Compound; Space group; Case; experimental value; Method; Remark; Result
elemental bismuth-IV; -; biaxially strained by +1% in the (100) plane; unstrained Bi (R-3m): volume = 35.38 Å³/atom (diffraction); PET-OMAD-S (machine-learned potential); -; V/N 31.0 Å3/atom
WMo3S3Te5; Pm; -; -; HSE06@PBE; -; calculated lowest direct band-gap energy E_dir 1.484 eV
Ni2Ga; P63/mmc, hexagonal; -; -; LDA; doubtful; DOS near E_F (about ±0.2 eV) 0.454 states/eV per atom
wurtzite GaN; P63mc; +3% shear strain between [1-100] and [0001]; unstrained GaN (P63mc): highest zone-centre phonon = 692 cm⁻¹ (300 K, inelastic x-ray scattering); Stillinger-Weber (force field); without LO-TO splitting; ω_max(Γ) 868 cm^-1
LaSb5O12; R-3m, rhombohedral; biaxially strained by +2.4% in the (0001) plane; -; r²SCAN; doubtful; m_e* 0.94 m_0
TlInNP; R3m, rhombohedral; -; -; PET-MAD-S 1.6 (machine-learned potential); -; formation enthalpy 0.28 eV/atom
WZrSe4; P3m1, trigonal; -; -; rev-vdW-DF2; -; V/N 22.8 Å3/atom
NbW2S6; -; two-dimensional crystal, +1.2% uniaxial strain along the shortest lattice vector; -; LDA; -; "DOS near E_F (about ±0.2 eV) 0.328 states/eV per atom; energy relative to the unstrained structure 1.524 meV atom⁻¹; in-plane uniaxial stress (+ tensile, − compressive) 1.550 N/m"
IrCo; R-3m, rhombohedral; biaxially strained by -1.5% in the (0001) plane; -; GGA-PBE; not the ground state; lattice strain Δd/d_0 of the (0001) planes 0.743 %
YNiBi; F-43m, cubic; keeping the YPtBi lattice; -; WC; -; maximum spin magnetic moment on a single atom 0.000 μ_B
KSrHfBiO6; F-43m; +1.5% biaxial strain in the (111) plane; -; GGA-PBE; doubtful; hole effective mass (harmonic mean over directions) 1.429 m_0
BiRuAl2O6; R3, rhombohedral; -; -; GGA-PBE; -; total magnetic moment per atom 0.10 Bohr magnetons per atom
Pt3PdSi4; Pm, monoclinic; ε_[100] = -0.75%, uniaxial; -; PET-OMAD-S (machine-learned potential); -; V/N 14.8 Å3/atom
zirconium(IV) oxide; P42/nmc, tetragonal; biaxially strained by -2% in the (001) plane; unstrained ZrO2 (tetragonal, P42/nmc): band gap = 5.8 eV; HSE06@PBE; -; calculated electronic band gap 6.23 eV
Ga2Al2N3As; Pm, monoclinic; -; -; PET-MAD-S 1.6 (machine-learned potential); -; formation enthalpy -0.71 eV/atom
TiNb4VN6; Pmm2, orthorhombic; 12 GPa; -; PET-OMAD-S (machine-learned potential); -; V/N 9.7 Å3/atom
β-trisilicon tetranitride; -; +1% biaxial strain parallel to (10-10), zero out-of-plane strain; -; GGA-PBEsol; -; "mean nearest-neighbour (NN) spacing 1.751 Å; shortest center-to-vertex distance in the Si coordination polyhedron 1.746 Å; largest Si–ligand distance in the first coordination shell 1.759 Å"
In2AlN3; P-3m1, trigonal; 4 GPa; -; r²SCAN; -; V/N 11.0 Å3/atom
TeMoO6; -; sheet, on the lattice of WMoO6; -; LDA; doubtful; "mean nearest-neighbour (NN) spacing 1.828 Å; vertical distance between the top and bottom atoms 6.369 Å; mean bond length between the Te site and its 5 nearest neighbours 1.918 Å"
Na2MnV3O8; R3; -; -; GGA-PBE; not the ground state; maximum spin magnetic moment on a single atom 4.240 μ_B
VFeSb; F-43m, cubic; -; -; SevenNet-l3i5 (machine-learned potential); -; V/N 16.2 Å3/atom
FeCu3Co4Mn4Ni4; I4mm; at 10 GPa; -; GGA-PBE; -; V/N 11.0 Å3/atom
titanium(III) nitride; -; ε_[111] = +1%, uniaxial; -; GGA-PBE; -; softest optical mode frequency at q = 0 (negative if unstable) 497.0 cm^-1
cubic lead(II) titanate; -; -; PbTiO3 (P4mm): volume = 12.68 Å³/atom (298 K, diffraction); AM05; -; V/N 12.0 Å3/atom
BiRuLa2O6; R3, rhombohedral; 5 GPa; -; vdW-DF-C09; -; V/N 13.9 Å3/atom
Ru6AgNi; P-6m2, hexagonal; -; -; GGA-PBEsol; -; "D_calc 12.01 g/cm³; mean nearest-neighbour (NN) spacing 2.623 Å; unit-cell parameter a 5.381 Å; lattice parameter c 4.263 Å; mean bond length between the Ru site and its 12 nearest neighbours 2.667 Å"
MoRu2Ir2Al4; P3m1, trigonal; ε_[0001] = -1.5%, uniaxial; -; LDA; -; V/N 16.4 Å3/atom
PbSi5Ge6; C2, monoclinic; -; -; GGA-PBE; doubtful: it includes the strain energy of another functional's geometry; formation enthalpy 0.11 eV/atom
TaRuAgAl; F-43m; -; -; r2SCAN+rVV10; doubtful: it includes the strain energy of another functional's geometry; formation enthalpy -0.10 eV/atom
ordered NiGe0.5Si0.5; Pmn21, orthorhombic; ε_[001] = +0.75%, uniaxial; -; PET-MAD-S 1.6 (machine-learned potential); -; "energy relative to the unstrained structure 0.275 meV atom⁻¹; stress along the uniaxial loading direction (positive for tension) 0.918 GPa"
ordered MoS1.5Se0.5; P3m1, trigonal; ε_[1-100] = -3%, uniaxial; -; MACE-MPA-0+D3(BJ) (machine-learned potential); -; "energy relative to the unstrained structure 13.51 meV atom⁻¹; stress along the uniaxial loading direction (positive for tension) -7.895 GPa"
KTlI2; P-3m1; -; -; r²SCAN; without LO-TO splitting; ω_max(Γ) 115 cm^-1